Calculated properties

[PBE+D3(BJ)] WMoSe4 [C2/m], sheet, 1 layer: E_vac − E_CBM = 3.65 eV
[DFT (PBEsol)] NiFe₃As₂ [Pmn2₁]: total magnetic moment per atom = 0.67 μB/atom
[DFT (PBE)] β-Ga2O3 [C2/m], (100) surface, 12.1 Å film: E_vac − E_CBM = 5.05 eV; vs experimental value: electron affinity = 4 eV (single crystal, (100) face, photoemission spectroscopy)
[PBE0@PBE] stishovite (SiO2) [P42/mnm], (100) surface, 12.7 Å film: calculated energy gap = 7.28 eV; vs experimental value: bulk SiO2 (P42/mnm): optical gap = 8.75 eV (single crystal, 290 K, optical absorption threshold)
[r2SCAN meta-GGA] CdCr2S4 [I41/amd], Al substituting for Cd, 1 in 4 (remark: doubtful: the moment doesn't fit the electron count, so bands are partly filled on this k-mesh): calculated maximum bandgap in the neighbourhood of the Fermi energy = 1.170 eV, calculated electronic gap between occupied and empty levels = 0.000 eV; vs experimental value: undoped CdCr2S4 (spinel, Fd-3m): optical gap = 1.6 eV (300 K, approximate)
[PBE+D3(BJ)] ZrTaTe₃S [Pm]: E_f = -0.76 eV atom⁻¹
[AM05] SnCs₂I₆ double perovskite(111) slab, film thickness 13.9 Å: E_vac − E_VBM = 5.43 eV; vs experimental value: SnCs2I6 (Fm-3m): ionisation energy = 5.94 eV (powder, 300 K, UPS)
[DFT (PBE)] B27 TiSi: DOS within ~0.2 eV of EF = 0.297 states/eV per atom
[WC] cubic ZrOS, Cl on the S site, 1 in every 8 substituted (remark: doubtful: it includes the strain energy of another functional's geometry): substitution energy E_sub = 0.63 eV
[DFT (PBEsol)] HfO2 [P42/nmc], (100) surface, 3.6 Å film (remark: doubtful): average nearest-neighbor distance ⟨dNN⟩ = 1.988 Å, minimum atomic pair distance r_min = 1.988 Å
[PET-OMat-S (machine-learned potential)] VNbAs₄ [Cm]: lowest Γ-point phonon frequency excluding acoustic modes (imaginary reported as negative) = 131.0 cm-1
[DFT (PBE)] wurtzite CdSe [P63mc], (10-10) surface, 7.6 Å film: average nearest-neighbor distance ⟨dNN⟩ = 2.611 Å, film thickness measured between the outermost atomic centers = 5.624 Å, minimum atomic pair distance r_min = 2.568 Å
[r2SCAN meta-GGA] monoclinic Cr₅Te₈: total magnetic moment per atom = 1.12 μB/atom; vs experimental value: CrTe1.6 (alloy, C2/m): saturation moment per atom = 0.9231 μB (saturation magnetization)
[DFT (PBEsol)] Ti₂CO [R3̄m]: atomic volume = 9.8 Å^3/atom
[DFT (PBE)] PbSrCl₄ [R3̄m]: unit-cell edge length a = 4.992 Å, lattice constant c = 24.37 Å, density ρ = 4.135 g/cm^3, average nearest-neighbor distance ⟨dNN⟩ = 3.048 Å, minimum atomic pair distance r_min = 3.043 Å
[DFT (PBEsol)] SnC(101̄0) slab [P6₃mc], H-passivated thin film, t = 9.2 Å: E_vac − E_VBM = 4.49 eV
[MACE-MPA-0 (machine-learned potential)] NiFe [P-6m2], (11-20) surface, 8.8 Å film: γ_surf = 2.56 J m-2
[DFT (PBE)] karrooite (Ti₂MgO₅) [Cmcm], (001) slab, film thickness 15.0 Å (remark: doubtful: it includes the strain energy of another functional's geometry): γ_surf = 1.07 J m-2
[optB88-vdW] PtPBr [P3m1], freestanding sheet, number of layers: 5 (remark: doubtful): E_vac − E_VBM = 5.23 eV
[BLYP] Al₂GaIn₃P₆ [P4̄m2], neutral Al interstitial, relative to the pure elements, supercell of 24 atoms (remark: doubtful: it includes the strain energy of another functional's geometry): defect formation energy = 3.56 eV
[mBJ] Sn₂SiGeO₈ [P1]: conduction-band effective mass = 0.86 m_e
[PBEsol+D3] RbZn4As3 [P4/mmm], Te substituting for As (8-fold site), 1 in 12 (remark: doubtful: it includes the strain energy of another functional's geometry): substitution energy E_sub = 0.52 eV
[PBE+D3(BJ)] laitakarite (Bi₄Se₃), at a (0001) biaxial strain of +0.8%: calculated electronic gap between occupied and empty levels = 0.000 eV
[optB88-vdW] WNbSe2Te2 [P3m1] (remark: doubtful: the average over energy may be far from the value at the Fermi level itself, and can even change the other way): DOS within ~0.4 eV of EF = 0.465 states/eV per atom
[DFT-LDA] LiNi2Sn [Fm-3m], (110) surface, 8.5 Å film: DOS within ~0.2 eV of EF = 0.558 states/eV per atom
[LAK] Ir₂CaSrO₆ [Amm2] (remark: doubtful): energy relative to the composition-weighted average of CaIrO₃ and SrIrO₃ in their Cmcm forms = 6.535 meV/atom
[optB88-vdW] VSe₂ [P3̄m1], neutral vanadium vacancy, supercell of 24 atoms: DOS within ~0.4 eV of EF = 0.653 states/eV per atom, spin polarisation near the Fermi level = 6.49 %, total spin moment ms of the cell = 2.494 Bohr magnetons, highest spin moment of any atom = 0.651 Bohr magnetons
[DFT (PBE)] VBi₂AsO₈ [C2], Si on the Bi site (site 2 of 2), 1 in every 4 substituted (remark: doubtful): total spin moment ms of the cell = 0.332 Bohr magnetons, highest spin moment of any atom = 0.069 Bohr magnetons
[HSE03] BiKS₂(110) slab [P4/mmm], film thickness 17.8 Å (remark: doubtful: the step to a band edge, which was taken from another method's bands, may not hold here): calculated smallest direct gap = 0.413 eV; vs experimental value: bulk BiKS2 (alloy, Fm-3m): band gap = 1.23 eV (diffuse reflectance)
[r2SCAN meta-GGA] Ga₄PtRhLi₂ [R3̄m], Sn on the Ga site (14-fold site), +2% biaxial strain in the (0001) plane (cubic {111}), 1 in 16 substituted: DOS within ~0.4 eV of EF = 0.303 states/eV per atom
[r2SCAN meta-GGA] MoTe₂ [P2₁/m], freestanding sheet, 1 monolayer: vacuum work function = 4.55 eV; vs experimental value: MoTe2 (1T' (monoclinic), P21/m): work function = 4.5 eV (film, UPS)
[DFT (PBE)] Cu₂Ni [Fm3̄m], Al on the Ni site, 1 in every 8 substituted (remark: doubtful: the moment doesn't fit the electron count, so bands are partly filled on this k-mesh): total spin moment ms of the cell = 0.816 Bohr magnetons, highest spin moment of any atom = 0.084 Bohr magnetons